Calculated properties

[LAK] rock-salt TiN [Fm-3m]: elastic tensor component C44 = 165.3 GPa, polycrystalline Poisson's ratio ν (Hill average) = 0.223, aggregate compressional wave velocity V_P = 10.01 km s⁻¹, S-wave velocity of the polycrystalline material = 5.977 km s⁻¹, Debye temperature Θ_D from the average sound velocity = 921.6 K [experiment: C44 = 163 GPa (cubic), Poisson's ratio = 0.222 (ceramic, hot isostatically pressed at 180 MPa, about 99.3% dense, vibrating discs), longitudinal speed of sound = 9.4 km/s (Brillouin scattering), transverse speed of sound = 5.72 km/s (Brillouin scattering), Debye temperature = 636 K (B1, calorimetric, computed per mole of metal atoms, not per mole of all atoms, low-temperature specific heat)]
[DFT (PBE)] Gd3SnC [Pm-3m]: crystallographic density D_x = 8.258 g cm⁻³, mean NN distance = 2.679 angstrom, lattice constant a = 4.948 angstrom, mean Sn-site bond distance (CN = 12) = 3.499 angstrom [experiment: a = 4.93 Å (cubic antiperovskite)]
[DFT (PBEsol)] Ca2SnO4 [Pbam]: cell volume per atom = 13.0 Å^3/atom [experiment: volume = 13.02 Å³/atom (diffraction)]
[PBE+D3(BJ)] Se [C2/m]: mean Fermi velocity ⟨v_F⟩ = 5.740 10⁵ m/s
[PBE+D3(BJ)] PbGeO4 [I41md]: cell volume per atom = 12.1 Å^3/atom
[DFT (LDA)] Cr2Se3 (chromium(III) selenide) [R-3]: magnetization M = 0.00 μ_B/atom
[DFT (r2SCAN)] ThCr2Si2-type BaCo2As2 [I4/mmm]: magnetization M = 0.25 μ_B/atom
[DFT (PBEsol)] GeSi2P4 [P21/m], -2.4% biaxial strain in the (100) plane: energy relative to the unstrained structure = 6.455 meV atom⁻¹, average in-plane stress (tensile positive) = -1.594 GPa
[DFT (LDA)] Sc3InN4 [Cmmm], under uniaxial strain of +1% in the [001] direction: electron effective mass m* = 0.29 m₀
[MACE-MPA-0+D3(BJ) (machine-learned potential)] AlSc4InN6 [C2/m]: cell volume per atom = 10.9 Å^3/atom
[DFT (LDA)] LiTi3Se6 [P-3m1]: cell volume per atom = 19.3 Å^3/atom
[rev-vdW-DF2] GeSnBr2I2 [R3m], +2.4% uniaxial strain along [1-100], other dimensions held (remark: doubtful): directional harmonic mean hole mass ⟨1/m_h*⟩⁻¹ = 1.639 m₀